Q: What does optB88-vdW give for neutral boron in an interstitial position (Bᵢ) in NbMo₃As₆ in Cm (30-atom cell)?
A: The density of states within about 0.4 eV of the Fermi level is 0.435 states/eV per atom.

Q: What does TM give for In₃Se₄ in R3̄m?
A: The density of states within about 0.4 eV of the Fermi level is 0.183 states/eV per atom.

Q: What does r²SCAN give for the (110) surface of MoRu3Al2 in P4/mmm (8.4 Å film)?
A: The density of states within about 0.2 eV of the Fermi level is 0.582 states/eV per atom.

Task: estimate the TM result for a neutral missing calcium atom (V_Ca) in Ca₂Pt₃Cu in R3̄m (24-atom cell, from the pure elements) (remark: doubtful: it includes the strain energy of another functional's geometry).
Answer: defect formation energy 2.62 eV

Task: estimate the vdW-DF2 result for substitutional niobium on the tantalum site (Nb_Ta) in HfTaVSi₆ in P2 (1 in 4).
Answer: density of states within about 0.4 eV of the Fermi level 0.298 states/eV per atom

Q: What does TM give for a neutral missing sodium atom (V_Na) in K₂NaI₃ in Immm (30-atom cell) (remark: doubtful)?
A: The net spin moment of the cell is 0.498 μB and the largest spin moment on one atom is 0.050 μB.

Task: estimate the PET-OMat-S (machine-learned potential) result for Hg₂Zn₃SeS₂Te₂ in Cm.
Answer: bulk modulus 47 GPa

Task: estimate the optPBE-vdW result for FeNi₆Ag in P4/mmm.
Answer: density of states within about 0.4 eV of the Fermi level 1.042 states/eV per atom, spin polarisation near the Fermi level -50.23 % and largest spin moment on one atom 2.725 μB

Task: estimate the HSE result for the (10-11) surface of SrAg2Te2 in P-3m1 (10.6 Å film).
Answer: electron affinity 2.83 eV

Q: What does HSE give for Li substituting for Ag (next to 4 Ag, 5 Al and 4 Cu) in Ag3CuAl3 in I4mm (1 in 15)?
A: The density of states within about 0.4 eV of the Fermi level is 0.227 states/eV per atom.

Task: estimate the mBEEF result for GdCuGa₃ in I4mm.
Answer: calculated band gap 0.00 eV

Q: What does HSE give for a neutral missing calcium atom (V_Ca) (site 2 of 3) in Ca₅AuZn₄ in P4/mmm (40-atom cell, from the pure elements) (remark: doubtful: it includes the strain energy of another functional's geometry)?
A: The defect formation energy is 1.39 eV.

Q: What does optB86b-vdW give for neutral antisite vanadium on the tantalum sublattice (site 3 of 3) in Ta₄NbVN₆ in P6̄ (36-atom cell, from the pure elements) (remark: doubtful: it includes the strain energy of another functional's geometry)?
A: The defect formation energy is 0.69 eV.

Q: What does HSE give for β-NaFeO2-type magnesium tin nitride?
A: The calculated smallest direct gap is 2.316 eV.
When MgSnN2 (alloy, Fm-3m) is measured, the band gap is 2.3 eV.

Q: What does HSE give for the (100) surface plane of Mg₇Sn in I4/mmm (8.9 Å film) (remark: doubtful)?
A: The density of states within about 0.2 eV of the Fermi level is 0.360 states/eV per atom.

Task: estimate the r²SCAN result for the (100) surface plane of WRu₃ in I4/mmm (7.6 Å film).
Answer: calculated band gap 0.00 eV

Q: What does r²SCAN give for the (112̄0) surface plane of Zr₂NiAsP in P6₃/mmc (7.6 Å film)?
A: The mean distance to the nearest neighbour is 2.448 Å, the distance between the film's outermost nuclei is 6.259 Å and the shortest distance between two atoms is 2.103 Å.

Task: estimate the GGA-PBEsol result for Pb substituting for Sb in Mn2Ni9Sb in P4/mmm (1 in 4).
Answer: density of states within about 0.4 eV of the Fermi level 1.014 states/eV per atom, spin polarisation near the Fermi level 9.79 %, net spin moment of the cell 38.1 μB and largest spin moment on one atom 3.155 μB

Task: estimate the HSE12s result for La₂Te₅ in P2₁/m.
Answer: density of states within about 0.4 eV of the Fermi level 0.189 states/eV per atom

Q: What does TM give for CsKCuBrCl₆ in I4̄m2 (remark: doubtful)?
A: The hole mass (harmonic mean over directions) is 0.487 m_e.

Task: estimate the OFR2 result for Mg₂Ti₄CN in P3̄m1.
Answer: density of states within about 0.4 eV of the Fermi level 0.687 states/eV per atom

Task: estimate the DFT-LDA result for the (11-20) surface of FeCo2Ni2 in R3m (3.7 Å film).
Answer: density of states within about 0.2 eV of the Fermi level 1.579 states/eV per atom and largest spin moment on one atom 2.994 μB

Q: What does HSEsol give for substitutional calcium on the titanium site (Ca_Ti) (3-fold site) in 413 MAX phase Ti₄AlN₃ (3.12% Ca) (remark: doubtful)?
A: The net spin moment of the cell is 0.500 μB and the largest spin moment on one atom is 0.073 μB.

Q: What does HSE give for Ga substituting for Hg in Mg3HgTe4 in P-43m (1 in 4)?
A: The substitution energy is 0.47 eV.

Task: estimate the v2-sregTM result for ScPd3Au3 in R-3.
Answer: density of states within about 0.4 eV of the Fermi level 0.476 states/eV per atom

Q: What does r2SCAN-L give for Zr2Si in I4/mcm?
A: The density of states within about 0.4 eV of the Fermi level is 0.595 states/eV per atom.

Q: What does GGA-PBEsol give for substitutional barium on the potassium site (Ba_K) (site 2 of 2) in K₂SrSnCl₆ in R3 (1 in 6)?
A: The calculated widest gap near the Fermi level is 2.364 eV and the calculated gap between filled and empty levels is 0.994 eV.

Task: estimate the HSE result for the (001) surface plane of europium(II) hydride in Pnma (13.8 Å film).
Answer: calculated band gap 1.51 eV
Measurements on bulk EuH2 (Pnma) find a band gap of 1.85 eV (optical absorption).

Task: estimate the r²SCAN result for a (111)-cut slab of DyAl₃ (about 7 Å thick, with Li for the outermost Dy).
Answer: work function 4.00 eV

Task: estimate the r²SCAN result for a neutral Se-on-Br antisite in a sheet of PtSe2Br2 (20-atom cell).
Answer: net spin moment of the cell 1 μB and largest spin moment on one atom 0.526 μB

Q: What does GGA-PBEsol give for a (112̄0)-cut slab of VGaO₂ (about 8 Å thick (on the ordered crystal's own axes))?
A: The work function is 3.92 eV.

Q: What does r²SCAN give for substitutional copper on the rhodium site (Cu_Rh) in MgRh₂Pt in P4/mmm (1 in 16)?
A: The substitution energy is 0.22 eV.